TiSiGe in P2/c (-3% biaxial strain in the (010) plane) was studied in PET-OMAD-S (machine-learned potential), where its strain energy Es equals 23.71 meV/atom and its avg. in-plane stress (+ = tension) equals -9.260 GPa.
Within v2-sregTM, NbHfGe2 in P-6m2 (at 5 GPa) is found to have an electronic DOS in a window of about ±0.2 eV centered on the Fermi energy of 0.508 states/eV per atom and a Fermi velocity averaged over the Fermi surface of 5.273 10⁵ m/s.
Within MACE-MPA-0 (machine-learned potential), RuPd5 in C2/m (-1.6% uniaxial strain along [100]) is found to have a strain energy Es of 2.155 meV/atom and a uniaxial normal stress (compression negative) of -2.855 GPa.
NbRu5C4 in P4/mmm was studied in DFT (PBEsol) (remark: without LO-TO splitting), where its highest-frequency Γ mode without LO–TO splitting equals 532 1/cm.
Ni3GeSi2 in Pmm2 was studied in DFT (r2SCAN), where its V/N equals 11.9 Å³/atom.
PbGaYSi in P4/mmm was studied in DFT (PBEsol), where its electronic DOS in a window of about ±0.2 eV centered on the Fermi energy equals 0.484 states/eV per atom, its G_VRH equals 28.47 GPa, its Young's modulus (Voigt–Reuss–Hill average) equals 74.72 GPa, its stiffness matrix element C11 equals 105.1 GPa, its stiffness matrix element C12 equals 60.56 GPa and its stiffness matrix element C13 equals 43.54 GPa.
scandium antimonide (ScSb) in P2_13 was studied in PET-OMat-S (machine-learned potential), where its G_VRH equals 41.39 GPa, its Young's modulus (Voigt–Reuss–Hill average) equals 103.0 GPa, its stiffness matrix element C11 equals 133.4 GPa, its stiffness matrix element C12 equals 33.92 GPa, its stiffness matrix element C44 equals 36.58 GPa and its ν_VRH equals 0.244.
Hg3GeO4 in P1 was studied in r2SCANh, where its theoretical bandgap equals 2.70 eV.
Within EAM (force field), Pd3Pt2Co in R32 is found to have a G_VRH of 63.14 GPa, a Young's modulus (Voigt–Reuss–Hill average) of 174.1 GPa, a stiffness matrix element C11 of 372.1 GPa, a stiffness matrix element C12 of 225.0 GPa, a stiffness matrix element C13 of 168.5 GPa and a stiffness matrix element C33 of 312.0 GPa.
Ta6ON5 in I4/mmm was studied in DFT (r2SCAN), where its electronic DOS in a window of about ±0.4 eV centered on the Fermi energy equals 0.499 states/eV per atom.
Within rMS-RPBEl, Hg3CdS4 in Pc (remark: doubtful: it includes the strain energy of another functional's geometry) is found to have a formation energy from the elements of -0.18 eV per atom.
anatase titanium dioxide in I4_1/amd (+2% biaxial strain in the (001) plane) was studied in PBEsol+U, where its V/N equals 11.8 Å³/atom. When unstrained TiO2 (I41/amd) is measured, the volume is 12.01 Å³/atom (diffraction).
Within PET-OMat-S (machine-learned potential), Zn2Co2Ce3 in C2/m is found to have a G_VRH of 17.48 GPa, a Young's modulus (Voigt–Reuss–Hill average) of 47.51 GPa, a ν_VRH of 0.359, a polycrystalline longitudinal sound velocity of 3.228 km s⁻¹, a shear sound speed (polycrystalline) of 1.514 km s⁻¹ and a Debye temperature ΘD from the average sound velocity of 184.5 K.
Mg2SnSiN4 in I-42m (+1% uniaxial strain along [001]) was studied in DFT (PBEsol), where its absorption edge at α = 10 μm⁻¹ equals 3.345 eV, its reflectance at 589 nm equals 19.76 %, its 589 nm refractive index equals 2.594, its imaginary part of the refractive index at 589 nm equals 0.118, its 193 nm refractive index equals 2.463 and its imaginary part of the refractive index at 193 nm equals 1.186.
Ag3Zn4 in I4/mmm was studied in PET-OMAD-S (machine-learned potential) (remark: doubtful: it relaxed to a cell whose proportions differ from the given one's by over 8%), where its V/N equals 14.9 Å³/atom.
ReUB3 in P6_3/mmc was studied in mBEEF, where its electronic DOS in a window of about ±0.2 eV centered on the Fermi energy equals 0.671 states/eV per atom.